Calculated properties

When TiNb2AlC2 (space group P63/mmc) (+1.12% shear strain between [1-100] and [0001]) is calculated with r²SCAN, the calculated band gap is 0.00 eV.
When MnPt5Zn4 (space group P4/mmm) is calculated with r2SCAN+rVV10, the calculated band gap is 0.00 eV.
When BeAg2GeSe4 (space group Ama2) is calculated with LDA, the calculated band gap is 0.00 eV.
When Hf2PtGe (space group P21/m) (+1.5% biaxial strain in the (001) plane, other dimensions held) is calculated with HSE06, the calculated band gap is 0.00 eV.
We ran HSE06+D3(BJ) on Ti4O4TeS3 (space group I4mm) (on the lattice of Zr4O4TeS3) and found that its calculated band gap is 0.83 eV.
We ran PBE0 on FeAl2 (space group Fddd) and found that its calculated band gap is 1.39 eV.
We ran rVV10 on Hf3AuN (space group Pm-3m) (+2% biaxial strain in the (110) plane) and found that its calculated band gap is 0.00 eV.
Experimentally, YZnAsO (P4/nmm) has a band gap of 1.9 eV (optical). We ran DSH on YZnAsO (space group P4/nmm) and found that its calculated band gap is 1.88 eV.